At the LAK level, beta-K2SO4-type thallous selenate shows a volume per atom of 19.4 Å^3/atom. Experimentally, it has a volume of 18.91 Å³/atom (diffraction).

According to LAK, BaMgF4 in Cmc21 has a volume per atom of 14.5 Å^3/atom. Experiment gives BaMgF4 (Cmc21) a volume of 14.47 Å³/atom (150 K, diffraction).

At the optB86b-vdW level, γ-copper monoiodide in F-43m, No. 216 shows a lattice parameter along the a axis of 6.023 Å. In experiments on CuI (F-43m), a = 6.04 Å (cF8).

According to HSE06, K1 O6 Te2 Y1 in Pnma, No. 62 has a calculated direct band gap of 4.43 eV.

According to LDA, A15 Zr3Au in Pm-3n has a formation enthalpy of -0.41 eV/atom.

According to B3LYP, alpha-iron tetraphosphide in P21/c, No. 14 has a calculated E_g of 2.31 eV. When FeP4 (P21/c) is measured, the band gap is 0.32 eV (monoclinic, 300 K, thermal gap, twice the resistivity activation energy, resistivity vs temperature).

According to SCAN, rhombohedral perovskite cesium tribromogermanate has a calculated E_g of 1.18 eV.

At the HSE06+D3 level, copper diphosphide (CuP2) in P21/c, No. 14 shows a calculated E_g of 1.45 eV. As measured, it has a band gap of 1.55 eV (optical absorption edge at room temperature).

According to vdW-DF2, A15 V3Ga in Pm-3n has a compressional wave velocity v_p of 4.99 km s⁻¹, a shear wave velocity of 0.999 km s⁻¹ and a Debye temperature of 109 K. Measurements on it find a Debye temperature of 310 K (0 K, calorimetric, argon-quenched from 1250 °C).

According to revPBE+D3, D024 TiPd3 has a formation enthalpy of -0.69 eV/atom. As measured, it has a formation enthalpy of -260 kJ/mol (powder, direct synthesis calorimetry).

At the PBEsol level, Cs4 Ge1 P4 Se12 in Pca21, No. 29 (remark: it relaxed far from the starting structure) shows a lattice parameter along the a axis of 14.713 Å, a cell length b of 7.415 Å and a length of lattice vector c of 24.510 Å. Experimentally, it has a = 14.327, b = 7.62, c = 24.63 Å (293 K, diffraction, on the paper's own axes).

According to r²SCAN, Eu3S4 in I-43d has a volume per atom of 22.5 Å^3/atom. When it is measured, the volume is 22.14 Å³/atom (diffraction).